Calculated properties

According to RPBE//rev-vdW-DF2, Zr2Al3 (space group No. 43) has a formation energy from the elements of -0.52 eV atom⁻¹. Measurements on Zr2Al3 (Fdd2) find a formation enthalpy of -270 kJ/mol (Knudsen effusion).
At the r²SCAN level, an O atom (bonded to 1 In and 3 Zn; 3.96 Å from the defect) at interstitial H (charge -1; as H on metal; nearest metals Zn at 1.6 Å, Zn at 1.9 Å, In at 2.7 Å, Zn at 2.9 Å and Zn at 2.9 Å) in amorphous In-Zn oxide (In:Zn = 1:3) (remark: such values missed their lab check; a learned potential made the glass; usually not the lowest form at this charge; includes a lasting rearrangement of the glass) shows a ¹⁷O NMR quadrupolar coupling parameter C_Q of -0.83 MHz and a ηQ of 0.80.